formula; symmetry; case; lab value; theory; result
BiSbTe3; -; ultrathin sheet; -; DFT (LDA); E_vac − E_VBM 5.25 eV
rhombohedral La2Zn17; R-3m, #166; -; -; r²SCAN+SOC; D(E) averaged from about 0.4 eV below to about 0.4 eV above EF 0.248 states/eV per atom
rhombohedral Zn2HfSnO6; R3, #146; -; -; DFT (r2SCAN); hole conductivity effective mass (directional harmonic mean) 4.648 m_0
monoclinic Ir2PtCoSi4; Pm, #6; -; -; DFT-PBEsol; D(E) averaged from about 0.2 eV below to about 0.2 eV above EF 0.248 states/eV per atom
BaMnGe; P4/nmm; -0.8% biaxial strain in the (001) plane; -; vdW-DF-cx; magnetization M 0.00 Bohr magnetons per atom
B2 RuAl; Pm-3m; -; Poisson's ratio 0.28 (polycrystal, experimental column of Table 8); DFT (LDA); "elastic modulus C44 139.2 GPa; Poisson's ratio (Voigt–Reuss–Hill average) 0.284; polycrystalline longitudinal sound velocity 6.886 km s⁻¹; S-wave velocity of the polycrystalline material 3.783 km s⁻¹; elastic Debye temperature θD 534.8 K"
orthorhombic PtNi2GeSi2; Pmm2, #25; -; -; DFT-PBEsol; longest Si bond length in the first coordination shell 2.801 Å
Al5InWO12; P1; +1% biaxial strain in the (001) plane, other dimensions held; -; DFT-PBE; "mean nearest-neighbour distance 1.906 Å; shortest Al–neighbor distance in the first coordination shell 1.846 Å; longest Al bond length in the first coordination shell 2.134 Å"